Calculated properties

EuZnSn in P6<sub>3</sub>/mmc, No. 194 / DFT (r2SCAN) / average volume per atom: 26.2 Å³/atom
Pt2GeSiTe2 in P21 / r²SCAN+rVV10 / ΔH<sub>f</sub>: -0.52 eV/atom
Na<sub>2</sub>SO<sub>4</sub> in Fd-3m, No. 227 / DFT (r2SCAN) / magnetic moment per atom: 0.00 Bohr magnetons per atom
LiRu2O4 in Fd-3m, double counting: following, kelvin: 600 / PBEsol+DMFT at 600 K, paramagnetic / calculated paramagnetic-phase band gap from dynamical mean-field theory: 0.0 eV / m*/m<sub>DFT</sub> from DMFT: 2.6 / Sommerfeld coefficient γ per formula unit from DMFT: 79.6 mJ/(mol K²) / maximum persistent local moment μ<sub>loc</sub> (one Cartesian component, paramagnetic DMFT): 1.0 Bohr magnetons / largest DMFT instantaneous local moment m<sub>inst</sub> along the spin quantisation axis: 1.68 Bohr magnetons
K2OsO2(OH)4 in I4/mmm / r²SCAN+rVV10 / D<sub>calc</sub>: 4.57 g/cm^3 / E<sub>hull</sub> (compound itself excluded from the hull): 240 meV per atom / cohesive energy E<sub>c</sub>: 3.96 eV/atom
ZnGaCrO<sub>4</sub> in Imma, No. 74 / r²SCAN+U / average volume per atom: 10.3 Å³/atom
Ba<sub>2</sub>La<sub>2</sub>Cu<sub>2</sub>Ti<sub>2</sub>O<sub>11</sub> in P4/mmm, No. 123 / DFT (r2SCAN) / ΔH<sub>f</sub>: -2.95 eV/atom
NaSnTeI in P4/mmm / r²SCAN+rVV10 / ΔH<sub>f</sub>: -0.86 eV/atom
KAu3S2 in P-3m1, element: K / PET-MAD, harmonic (on a structure that the potential relaxed and DFT didn't) / minimum optical mode frequency at Γ from a machine-learning force field (MLFF, imaginary modes negative): 46 cm-1 / maximum phonon frequency at Γ from a machine-learned interatomic potential (no NAC): 338 cm-1 / MLIP-predicted frequency of the softest cell-doubling mode (negative for an unstable mode): 12 cm-1 / largest imaginary phonon frequency from a machine-learning potential (given as negative, 0 if none): 0 cm-1 / upper limit of the phonon spectrum predicted by an ML potential: 342 cm-1 / ⟨ω<sub>ph</sub>⟩ (ML potential): 135 cm-1
HfPtSb in F-43m, No. 216 / DFT (r2SCAN) / ΔH<sub>f</sub>: -0.73 eV/atom
Co2Rh2Pt in P41212 / DFT (r2SCAN) / D<sub>calc</sub>: 13.09 g/cm^3 / cohesive energy E<sub>c</sub>: 5.26 eV/atom / DOS at E<sub>F</sub>: 0.863 per eV per atom
Pb7Te6I2 in P-1 / DFT (PBEsol) / average volume per atom: 35.8 Å³/atom
Sr<sub>3</sub>Mg<sub>4</sub>Zn<sub>2</sub>N<sub>6</sub> in P-3m1, No. 164 / DFT (r2SCAN) / D<sub>calc</sub>: 4.54 g/cm^3 / E<sub>hull</sub> (compound itself excluded from the hull): 57 meV per atom / cohesive energy E<sub>c</sub>: 3.65 eV/atom
Na3MoF6 in Fm-3m / r²SCAN+U / ΔH<sub>f</sub>: -2.83 eV/atom
C15 LuCo<sub>2</sub> / DFT (PBE) / average volume per atom: 14.7 Å³/atom; vs experiment: volume 15.06 Å³/atom (diffraction)
BaCu2SiP3 in P42/mmc / DFT (r2SCAN) / D<sub>calc</sub>: 4.72 g/cm^3 / cohesive energy E<sub>c</sub>: 4.07 eV/atom / DOS at E<sub>F</sub>: 0.25 per eV per atom